Calculated properties

With DFT (LDA), we obtain for C54-TiSi₂ (ε_biax = +2% in the (001) plane, all other strains zero) a mean nearest-neighbour distance of 2.527 Å, a shortest bond length from Ti to its first coordination sphere of 2.534 Å and a longest Ti–neighbour distance in the first coordination sphere of 2.780 Å.
With PW91, we obtain for BaFe2TiO6 in P4/mmm (on the lattice of BaFe2ZrO6) a magnetic moment per atom of 0.64 μ_B/atom.
Calculations on MnPtNi2 in Pmmm (-1% uniaxial strain along [001]) with PET-OMat-S (machine-learned potential) yield a strain-induced change in total energy of 0.826 meV atom⁻¹ and a uniaxial stress σ (positive in tension) of -2.107 GPa.
With DFT-PBEsol, we obtain for CrGaO₃ in No. 155 an average volume per atom of 9.6 A^3/atom.
Calculations on Ta₅TiC₆ in No. 65 (uniaxial strain ε = -1.5% along [100]) with DFT-PBEsol yield a strain-induced change in total energy of 5.532 meV atom⁻¹ and a uniaxial stress σ (positive in tension) of -10.85 GPa.
Calculations on Hf₄Zr₂NbN₇ in No. 12 (uniaxial strain ε = +1.5% along [001]) with DFT-PBE yield a longest Zr–neighbour distance in the first coordination sphere of 2.362 Å and a mean strain normal to the load axis of -0.463 %.
Calculations on ZrCoH₃ in No. 63 with DFT-PBE yield an a-axis length of 3.537 Å, a lattice constant b of 10.37 Å, a c of 4.313 Å, a volumetric mass density of 6.431 g/cc and a mean nearest-neighbour distance of 1.750 Å. Measurements on it find a = 3.527, b = 10.463, c = 4.343 Å (powder, 298 K, diffraction, on the paper's own axes) and a density of 6.5 g/cm³.
Calculations on TaSbO₅ in No. 107 (at 5 gigapascals) with DFT-PBE yield a (V − V0)/V0 of -4.076 %.
With r2SCAN+D3(BJ), we obtain for Cs₂AuPBr₆ in No. 123 an average volume per atom of 31.2 A^3/atom.
With DFT-PBE, we obtain for MgCdSn₂O₆ in No. 146 (under biaxial strain of +2% in the (0001) plane) an a-axis length of 5.564 Å, a c of 14.41 Å, a volumetric mass density of 6.060 g/cc, a mean nearest-neighbour distance of 2.115 Å, a shortest bond length from Sn to its first coordination sphere of 2.092 Å and a longest Sn–neighbour distance in the first coordination sphere of 2.168 Å.
Calculations on PdAuZn2Ge2 in R3m with DFT-PBE yield an average volume per atom of 18.9 A^3/atom.
Calculations on Ti₃ReS₅Se₃ in No. 156 with optB88-vdW yield an average volume per atom of 20.2 A^3/atom.
Calculations on C1b MnPtSn with DFT-PBEsol yield a formation energy from the elements of -0.27 eV per atom.
Calculations on Rb2K2Se3S3 in Cm with DFT-PBE yield a K0 of 13 GPa.
Calculations on Ge₅Si in No. 156 (under biaxial strain of +2.25% in the (112̄0) plane) with Tersoff (force field) yield a strain-induced change in total energy of 12.09 meV atom⁻¹ and an average in-plane stress (tensile positive) of 3.733 GPa.
Calculations on Zn₂TeSe in No. 115 (under biaxial strain of -0.5% in the (100) plane) with PBEsol+SOC yield a computed bandgap energy of 0.53 eV. Measurements on unstrained ZnSe0.5Te0.5 (alloy, F-43m) find a band gap of 2.12 eV.
With DFT-PBE, we obtain for ZrTi₅N₆ in No. 12 (+1.5% uniaxial deformation along [100], cell otherwise fixed) a D(E) averaged from about 0.4 eV below to about 0.4 eV above EF of 0.421 states/eV per atom, a strain-induced change in total energy of 3.335 meV atom⁻¹ and a uniaxial stress σ (positive in tension) of 6.898 GPa.
Calculations on InAgO in No. 15 with DFT-PBEsol yield a formation energy from the elements of -0.33 eV per atom.
Calculations on a sheet of Sb4S3SeTe2 (+4% uniaxial strain along a shortest lattice vector) with DFT-PBEsol yield a lowest zone-center optical phonon frequency (negative if imaginary) of -35.09 cm⁻¹.
Calculations on Sn₃Ge₃Se₃TeS₂ in No. 38 (at 0.5 gigapascals) with DFT-PBEsol yield an a-axis length of 5.769 Å, a lattice constant b of 5.750 Å, a c of 17.22 Å, a volumetric mass density of 5.829 g/cc, a mean nearest-neighbour distance of 2.714 Å and a shortest bond length from Sn to its first coordination sphere of 2.649 Å.
Calculations on tetragonal rutile SnO₂ (uniaxial strain ε = +1% along [100]) with rigid-ion Morse (force field) yield an average volume per atom of 12.0 A^3/atom. Experimentally, unstrained SnO2 (P42/mnm) has a volume of 11.97 Å³/atom (diffraction).
Calculations on 4H-SiC (under biaxial strain of +2% in the (112̄0) plane) with GW (G0W0@PBEsol) yield a computed lowest direct bandgap of 4.062 eV. In experiments on unstrained SiC (3C, F-43m), the smallest direct gap is 6.0 eV (298 K).
Calculations on Ba₃Al₂Si₂ in No. 71 (ε_biax = +3% in the (100) plane, all other strains zero) with PET-OMAD-S (machine-learned potential) yield a strain-induced change in total energy of 12.52 meV atom⁻¹ and an average in-plane stress (tensile positive) of 2.034 GPa.
With DFT-PBE, we obtain for Fe₃Se₄ in No. 12 (FM spin arrangement) a magnetic moment per atom of 0.44 μ_B/atom. In the lab, Fe3Se4 (ordered NiAs type, C2/m) shows a saturation moment per atom of 0.0986 μB.